Computed values

Ba1 Te1 [R3m] | SCAN+rVV10 | volume: 43.5 Å³ per atom [measured: Ba1 Te1 (Fm-3m): volume = 42.62 Å³/atom (diffraction)]
C1 Si6 Sn1 [P-42m], under biaxial strain of +2.4% in the (001) plane | GFN1-xTB (tight binding) | volume: 20.1 Å³ per atom
Cu1 In1 O3 S1 Sr2 [P4/nmm], under biaxial strain of +1.6% in the (001) plane | vdW-DF3-opt1 | volume: 16.2 Å³ per atom
La2 Pt1 Si3 [C2] | HSEsol | volume: 21.1 Å³ per atom
ordered Zn2Se0.5S0.5Po [I-4], +2% uniaxial deformation along [110] | GAM | volume: 28.9 Å³ per atom
Hf1 Mg1 Ti2 [P4/mmm] | r2SCAN meta-GGA | volume: 19.2 Å³ per atom
Al1 As2 B2 P1 [Imm2], +3.6% uniaxial deformation along [010] | HSE06 hybrid DFT | volume: 16.0 Å³ per atom
TiMoCSi [Pmm2] | r2SCAN meta-GGA | volume: 13.3 Å³ per atom